Calculated properties

- A15 CoV3, +3% uniaxial deformation along [110]: HSE03 V/N 12 Å^3/atom
- GaAl6ScAs8 (P3m1, No. 156): PET-MAD-S 1.6 (machine-learned potential) V/N 24 Å^3/atom
- Al2Rh3Ni3 (Pmmm, No. 47): HSE06 (remark: doubtful) V/N 13 Å^3/atom
- CaLaGdCu6 (P-6m2): PET-OMat-S (machine-learned potential) V/N 20 Å^3/atom
- BaCa3Se4 (Cmmm): PBEsol V/N 28 Å^3/atom
- Sc2Se (P-3m1, No. 164): rev-vdW-DF2 V/N 22 Å^3/atom
- Co7Nb2 (C2/m, No. 12), (100) biaxial strain, ε = -1.6%: PBEsol V/N 11 Å^3/atom
- CuCsSe (P63/mmc, No. 194): PBEsol V/N 27 Å^3/atom
- TeSe2 (P41212, No. 92): r²SCAN V/N 32 Å^3/atom
- Ga2Hf5C3 (R-3m, No. 166): r²SCAN V/N 15 Å^3/atom
- Ir3Si (I4/mcm, No. 140): MS1 V/N 13 Å^3/atom
- Zn3MgHg2S6 (Pm, No. 6): PET-OMat-S (machine-learned potential) V/N 23 Å^3/atom
- B1 CdO: PET-OMat-S (machine-learned potential) V/N 14 Å^3/atom [observed: volume = 12.94 Å³/atom (diffraction)]
- ZrV2C2 (Immm): PBEsol V/N 12 Å^3/atom
- Cs2NaLi2Br5 (P1), P1 order: PET-OMat-S (machine-learned potential) V/N 35 Å^3/atom
- SrMg2Sb2O8 (R-3), +0.75% biaxial strain in the (0001) plane: HSE06 V/N 14 Å^3/atom
- LTO NiLa2O4: MACE-MPA-0 (machine-learned potential) (remark: doubtful: it relaxed to a cell whose proportions differ from the given one's by over 8%) V/N 14 Å^3/atom [observed: volume = 13.44 Å³/atom (diffraction)]
- Pb3NiN2O (P4/mmm): SevenNet-l3i5 (machine-learned potential) (remark: doubtful: it relaxed to a cell whose proportions differ from the given one's by over 8%) V/N 18 Å^3/atom
- GaNi3 (I4/mmm, No. 139), +0.75% uniaxial deformation along [110]: SOGGA11 V/N 12 Å^3/atom
- C3F3BrN2S3 (P21/m, No. 11): r²SCAN+D3(BJ) V/N 18 Å^3/atom
- In3ZnSr (I4mm, No. 107): HSEsol V/N 25 Å^3/atom
- Pt3Rh3Al2 (Pmmm): r²SCAN V/N 14 Å^3/atom
- HgSe (P63/mmc, No. 194): r²SCAN V/N 29 Å^3/atom [observed: HgSe (F-43m): volume = 28.07 Å³/atom (diffraction)]
- CuSrS2 (Cmcm, No. 63): MACE-MPA-0 (machine-learned potential) V/N 23 Å^3/atom
- MgCd2Hg2Te5 (Imm2), +3% biaxial strain in the (001) plane: r²SCAN V/N 36 Å^3/atom
- BiTi2Sc2Sb (I4mm, No. 107): PBEsol V/N 21 Å^3/atom
- Al2MgO4 spinel, -0.75% uniaxial deformation along [111]: MACE-MPA-0 (machine-learned potential) V/N 10 Å^3/atom [observed: unstrained Al2MgO4 (Fd-3m): volume = 9.42 Å³/atom (diffraction)]
- Ga3Se2S (P3m1, No. 156): HSE06+D3 V/N 24 Å^3/atom
- C28H26N4S4 (P-1, No. 2), at 4.5 GPa: r²SCAN+D3(BJ) V/N 8 Å^3/atom [observed: C28H26N4S4 (P-1) at ambient pressure: volume = 10.55 Å³/atom (133 K, diffraction)]
- C4H5IN2O (P-1, No. 2), (010) biaxial strain, ε = -1.5%: rVV10 V/N 11 Å^3/atom [observed: unstrained C4H5IN2O (P-1): volume = 12.42 Å³/atom (296 K, diffraction)]
- Al5Co4Ir (P4/mmm, No. 123): HSE06 V/N 12 Å^3/atom
- H4MnO2Cl2 (C2/m, No. 12), +1.5% uniaxial deformation along [001]: PBEsol (remark: not the ground state) V/N 13 Å^3/atom [observed: unstrained H4MnO2Cl2 (C2/m): volume = 13.22 Å³/atom (diffraction)]